Computed values

When orthorhombic Na2PbPBr (Cmmm) is calculated with DFT (PBE), the volume is 29.6 Å³ per atom.
We ran DFT (PBEsol) on AgCuAl2 (P3m1) and found that its volume is 15.0 Å³ per atom.
We ran PET-OMat-S (machine-learned potential) on tetragonal Mn6AuAlC2 (P4/mmm) and found that its wavenumber of the lowest-lying optical phonon at the Brillouin zone centre (negative if imaginary) is 98.11 cm^-1.
When orthorhombic MgCd3S2Se2 (Amm2) (+1.2% biaxial strain in the (010) plane) is calculated with DFT (PBEsol), the volume is 26.1 Å³ per atom.
When orthorhombic ZnGa2Se4 (Aem2) is calculated with optB86b-vdW (remark: doubtful: it includes the strain energy of another functional's geometry), the formation energy from the elements is -0.61 eV/atom.
We ran DFT (PBE) on B2 CoAl (Pm-3m) (remark: doubtful) and found that its average Fermi velocity is 2.777 10⁵ m/s.
We ran DFT (PBEsol) on rhombohedral ZnPtP2 (R3m) and found that its volume is 19.0 Å³ per atom.
When tetragonal IrPtAl2 (P4/mmm) (on the lattice of CoPtAl2) is calculated with r2SCAN meta-GGA, the calculated VBM–CBM gap is 0.00 eV.
When zinc blende GaP (F-43m) is calculated with DFT (PBEsol), the volume is 20.1 Å³ per atom. Measurements on it find a volume of 20.24 Å³/atom (diffraction).
When cubic Mn2SiO4 (Fd-3m) is calculated with DFT-LDA (remark: not the ground state; doubtful: it includes the strain energy of another functional's geometry), the formation energy from the elements is -2.00 eV/atom. In the lab, Mn2SiO4 (Pnma) shows a formation enthalpy of -1730.5 kJ/mol (298 K).
We ran r2SCAN meta-GGA on orthorhombic Ag2PdO2 (Immm) and found that its volume is 13.6 Å³ per atom. As measured, it has a volume of 13.56 Å³/atom (diffraction).
When orthorhombic TaSb2BiO10 (Amm2) is calculated with DFT (PBE) (remark: doubtful: it includes the strain energy of another functional's geometry), the formation energy from the elements is -1.17 eV/atom.